Computed values

cubic HLi [Fm3̄m, no. 225] by DFT-PBE → calculated smallest direct gap 2.973 eV
rhombohedral HK₂N [R3m, no. 160] by HSE06@PBE → calculated smallest direct gap 2.006 eV
hexagonal AlInO₃ [P6₃/mmc, no. 194] by DFT-PBEsol → calculated smallest direct gap 2.595 eV
monoclinic BGaInN₃ [Cm, no. 8], on the lattice of InAlBN3 by revPBE → calculated smallest direct gap 1.450 eV
cubic C [Fd3̄m, no. 227] by hybrid DFT (HSE06) → calculated smallest direct gap 6.975 eV [measured: smallest direct gap = 7.3 eV (ultraviolet reflectance with Kramers-Kronig analysis)]
monoclinic ordered Hf₀.₅Ti₀.₅I₄ [P2, no. 3] by WC → calculated smallest direct gap 1.080 eV
zinc-blende CSn by HSEsol → calculated smallest direct gap 1.617 eV
hexagonal BN, -0.75% biaxial strain in the (0001) plane by GW (G0W0 from PBE) → calculated smallest direct gap 5.193 eV [measured: BN (hexagonal layered, P63/mmc): smallest direct gap = 6.36 eV (film, 300 K, photocurrent excitation spectroscopy)]